compound & symmetry & system & observed & theory & theoretical VBM–CBM gap [eV] \\
\hline
Mg$_2$Rb$_3$BrCl$_6$ & I4/mmm & - & - & HSE & 5.66 \\
InN (indium mononitride) & R3m & - & InN (phase not stated): band gap 0.7 eV (typical value) & r2SCAN+rVV10 & 0.00 \\
Hf$_2$CeO$_6$ & Pbcn & - & - & PBE0 & 4.54 \\
TlCl (thallium monochloride) & Pm$\bar{3}$m & - & band gap 3.2 eV (single crystal, luminescence excitation spectra) & an optimally tuned hybrid with spin-orbit coupling & 2.87 \\
RhGeF6 & P-1 & - & - & HSE & 3.33 \\
Na$_3$Si$_2$B$_6$ & P$\bar{3}$m1 & - & - & HSE & 1.54 \\
Cs4Zr5O12 & P-3m1 & - & - & r2SCAN+rVV10 & 4.15 \\
Sn$_8$Mg$_7$GeF$_{48}$ & R$\bar{3}$ & start: r²SCAN & - & GW (G0W0@r2SCAN) & 6.90 \\
(N2)(N2O4) & P21/c & - & - & HSE & 4.61 \\
Sr3B3N4SCl & Cmc21 & - & - & HSE & 0.00 \\
Re$_2$B$_3$ & P$\bar{6}$m2 & - & - & r²SCAN & 0.00 \\
PaCu$_2$RbS$_4$ & C2/m & - & - & DD-r2SCANH with spin-orbit coupling & 2.08 \\